Q: What does DFT-r2SCAN give for orthorhombic Ga4Mg3Y2 (Cmce, #64)?
A: The interband contribution to ε_2 at 3 eV is 14 and the interband contribution to ε_2 at 5 eV is 5.5.

Q: What does r²SCAN+rVV10 give for C2H14F4O5SZr (P-1)?
A: The m_h* along b is 11 mₑ and the hole effective mass at 6 degrees from the direction perpendicular to the ab plane is 36 mₑ.

Task: estimate the DFT-r2SCAN result for orthorhombic Pt2Cs3O4 (Cmcm, #63).
Answer: E above hull 0.0 meV per atom, energy of cohesion 3.94 eV/atom, calculated density 7.15 g/cm³ and heat of formation with spin-orbit effects included -1.193 eV/atom

Q: What does DFT-r2SCAN give for orthorhombic RhBa2O5 (Pnma, #62)?
A: The effective mass of electrons is 12.00 mₑ.

Q: What does r²SCAN+rVV10 shifted to the HSE06 gap give for monoclinic CuC10N3H9Cl2 (C2, #5)?
A: The refractive index extrapolated to infinite wavelength is 1.86, the high-frequency dielectric constant is 3.44, the n(589 nm) is 1.93, the long-wavelength refractive-index anisotropy is 0.427, the 589 nm birefringence is 0.481 and the direct-transition absorption onset at α = 1 × 10⁴ cm⁻¹ is 2.41 eV.

Q: What does DFT-r2SCAN give for Cs2KGa3F12 (R-3m)?
A: The magnitude of the K quadrupole coupling constant is 2.61 MHz, the K NQR frequency ν_NQR (highest line) is 1.31 MHz, the gallium electric field gradient (V_zz) is -9.48 ×10²¹ V/m², the EFG asymmetry parameter η at the Ga site is 0.03, the magnitude of the Ga quadrupole coupling constant is 39.2 MHz and the Ga NQR frequency ν_NQR (highest line) is 19.6 MHz.

Q: What does r²SCAN+rVV10 give for BiSb3Te3S3 (Cm)?
A: The mean atomic volume is 30 Å3/atom.

Q: What does DFT-r2SCAN give for Ni6Zn5In (Immm)?
A: The ΔE_f is -0.2 eV/atom.

Experiment gives CsWCl6 (C2/c) a volume of 28.68 Å³/atom (diffraction).
Task: estimate the r²SCAN+U+rVV10 result for CsWCl6 (C2/c).
Answer: mean atomic volume 28 Å3/atom

Task: estimate the r²SCAN+rVV10 result for triclinic C22H18CuLu2N2O18 (P-1, #2).
Answer: mean atomic volume 10 Å3/atom

Task: estimate the DFT-r2SCAN result for orthorhombic W5V6Ta (Immm, #71).
Answer: ⟨V_Bader⟩(Ta) 16.6 Å³, ⟨V_Bader⟩(V) 10.5 Å³ and ⟨V_Bader⟩(W) 19.2 Å³

Q: What does r²SCAN+rVV10 give for CaMgBi2 (I4/mmm)?
A: The ħω_p (intraband, unscreened) is 4.38 eV, the minimum unscreened plasma energy over polarizations is 0.50 eV, the lowest-energy plasmon is 1.67 eV, the width of the transparency window above the plasmon is 0.00 eV, the total solar absorptance of an opaque surface is 50 % and the visible light transmittance of a 10 nm film is 36 %.

Q: What does r²SCAN+rVV10 give for monoclinic CeBa2NaSe4 (P2/m, #10)?
A: The energy offset ΔE to the next same-spin valence band is 1.05 eV and the energy separation between the spin-up and spin-down valence-band maxima is 1.08 eV.

Task: estimate the DFT-r2SCAN result for orthorhombic Au10LaBa (Pmmm, #47).
Answer: Ba 5p electron count per atom (filled states) 6.0, band center ε_5p − E_F of occupied Ba states -13.87 eV, La 5d electron count per atom (filled states) 2.0, band center ε_5d − E_F of occupied La states -3.28 eV, La 4f electron count per atom (filled states) 0.2 and band center ε_4f − E_F of occupied La states -2.90 eV

Q: What does r²SCAN+rVV10 give for tetragonal YLaSb (I4/mmm, #139)?
A: The lightness (L*) is 72, the CIE 1976 a* coordinate is 3, the b* is 6 and the chroma in the CIE L*a*b* colour space is 6.

Task: estimate the DFT-r2SCAN result for monoclinic CeK3F7 (Cm, #8).
Answer: hole effective mass along [100] 9.6 mₑ and m_h* along b 9.9 mₑ

Q: What does DFT-r2SCAN give for tetragonal AuIr2Mg4 (I4/mmm, #139)?
A: The density of states at the Fermi level with spin-orbit coupling is 0.31 per eV per atom.

Q: What does r²SCAN+rVV10 give for monoclinic NaSb (P2_1/c, #14)?
A: The effective mass of electrons is 0.38 mₑ.

Task: estimate the DFT-r2SCAN result for CeGdPt6 (P4/mmm).
Answer: density of states at the Fermi level with spin-orbit coupling 0.43 per eV per atom

Q: What does r²SCAN shifted to the HSE06 gap give for triclinic Zn4Ca8Ge5Si3O28 (P1, #1)?
A: The direct-transition absorption onset at α = 1 × 10⁴ cm⁻¹ is 5.58 eV, the computed absorption onset energy minus bandgap is 0.26 eV, the direct-transition absorption onset at α = 10 × 10⁴ cm⁻¹ is 6.37 eV, the direct optical absorption coefficient α at λ = 589 nm is 0.00 per μm and the photovoltaic efficiency limit of a 0.5 μm film from direct optical transitions is 0.0 %.

Q: What does DFT-r2SCAN give for RhPd12Cu3 (P4/mmm)?
A: The plasma frequency is 4.83 eV, the rms Fermi velocity ⟨v_F²⟩^(1/2) is 3.54 ×10⁵ m/s, the ρ·λ is 9.56 ×10⁻¹⁶ Ω m², the minimum unscreened plasma frequency is 4.23 eV, the maximum plasma energy ħω_p is 5.10 eV and the ρ_0λ along the best axis is 8.54 ×10⁻¹⁶ Ω m².

Q: What does DFT-r2SCAN give for ScGa2Ge (P4/mmm)?
A: The 400–700 nm absorption cross section per volume of a sphere in water in the small-particle limit is 10 μm²/μm³ and the 700–1350 nm absorption cross section per volume of a sphere in water in the small-particle limit is 3.0 μm²/μm³.

Task: estimate the DFT-r2SCAN result for monoclinic Pd3LaP2 (C2/m, #12).
Answer: plasma frequency 2.31 eV, rms Fermi velocity ⟨v_F²⟩^(1/2) 2.92 ×10⁵ m/s, ρ·λ 28.7 ×10⁻¹⁶ Ω m², minimum unscreened plasma frequency 1.83 eV, maximum plasma energy ħω_p 2.66 eV and ρ_0λ along the best axis 22.8 ×10⁻¹⁶ Ω m²

Task: estimate the DFT-r2SCAN result for monoclinic Co2Mg5La4 (P2/m, #10).
Answer: lightness (L*) 81, CIE 1976 a* coordinate 1, b* 3 and chroma in the CIE L*a*b* colour space 4

Q: What does DFT-r2SCAN give for dhcp palladium?
A: The interband contribution to ε_2 at 0.5 eV is 93, the interband contribution to ε_2 at 0.75 eV is 65, the interband contribution to ε_2 at 1 eV is 45, the interband contribution to ε_2 at 1.25 eV is 34, the interband contribution to ε_2 at 1.5 eV is 26 and the interband contribution to ε_2 at 2 eV is 20.

Task: estimate the r²SCAN + spin-orbit coupling result for rhombohedral VBi2AgO6 (R3, #146).
Answer: spin splitting ΔE_VB 50 meV and conduction-band spin splitting 190 meV

Q: What does r²SCAN+U give for orthorhombic VBaO3 (C222_1, #20)?
A: The ⟨q_Bader⟩(Ba) is 1.60 e, the ⟨q_Bader⟩(V) is 2.16 e and the ⟨q_Bader⟩(O) is -1.25 e.

Q: What does DFT-r2SCAN give for tetragonal AuRhHf (I4mm, #107)?
A: The density of states at the Fermi level with spin-orbit coupling is 0.65 per eV per atom.

Task: estimate the DFT-r2SCAN result for tetragonal Sn2Ni7SiP2 (I4/mmm, #139).
Answer: ε′(633 nm) -7.8 and absorptive part ε_2 of the complex permittivity for 633 nm light 22

Task: estimate the DFT-r2SCAN result for hexagonal CoMo3Zr2 (P6_3/mmc, #194).
Answer: shortest Mo–Mo distance 2.58 angstrom, shortest Mo–Co bond length 2.67 angstrom and shortest Zr–Co bond length 3.05 angstrom

Q: What does r²SCAN+rVV10 give for tetragonal Cd2KCs2Br7 (I4/mmm, #139)?
A: The density of states effective mass for electrons is 0.46 mₑ, the CB effective density of states at room temperature is 7.8e+18 per cm³, the spacing of the two lowest CBs is 1.37 eV, the hole effective mass is 3.3 mₑ, the hole density-of-states effective mass is 6.8 mₑ and the N_v at room temperature is 4.5e+20 per cm³.

Q: What does DFT-r2SCAN give for orthorhombic AlNiFe2 (Immm, #71)?
A: The plasma frequency is 5.92 eV, the rms Fermi velocity ⟨v_F²⟩^(1/2) is 5.53 ×10⁵ m/s, the ρ·λ is 9.17 ×10⁻¹⁶ Ω m², the minimum unscreened plasma frequency is 5.42 eV, the maximum plasma energy ħω_p is 6.26 eV and the ρ_0λ along the best axis is 7.64 ×10⁻¹⁶ Ω m².